Simulation summary

We ran AM05 on Ga₃LuZn (I4mm, tetragonal) and found that its heat of formation is -0.31 eV/atom.
We ran PET-OMAD-S (machine-learned potential) on As₃BiTl₄ (Amm2, orthorhombic) and found that its heat of formation is 0.20 eV/atom.
We ran DFT (PBEsol) on BrCa₂N (R-3m, rhombohedral) and found that its heat of formation is -1.56 eV/atom.
We ran HSE06 hybrid DFT on B₂InTi₂ (Cmmm, orthorhombic) and found that its heat of formation is -0.71 eV/atom.
When AuIn₃Sr₂ (Cm, monoclinic) is calculated with HSE06 hybrid DFT, the heat of formation is -0.59 eV/atom.
When Cu₂HgS₄Si (I-42m, tetragonal) is calculated with MS2 (remark: doubtful: it includes the strain energy of another functional's geometry), the heat of formation is -0.36 eV/atom.
We ran DFT (PBEsol) on Ag3AuSe2 (R-3m) and found that its heat of formation is 0.13 eV/atom. In experiments on Ag3AuSe2 (I4132), the formation enthalpy is -77 kJ/mol (at 298 K, by galvanic cell measurements).
We ran r2SCAN meta-GGA on NaBr3 (P-1) and found that its heat of formation is -1.02 eV/atom.
We ran rVV10 on AgCaClSe (R-3m, rhombohedral) and found that its heat of formation is -1.49 eV/atom.
When BrF₃I₄ (Imm2, orthorhombic) is calculated with PBEsol+D3, the heat of formation is -1.10 eV/atom.
When BaNa₂O₂ (P-3m1, trigonal) is calculated with vdW-DF-cx, the heat of formation is -1.97 eV/atom.
We ran revTPSS on As₃Ga₂In (Pmm2, orthorhombic) (remark: doubtful: it includes the strain energy of another functional's geometry) and found that its heat of formation is -0.24 eV/atom.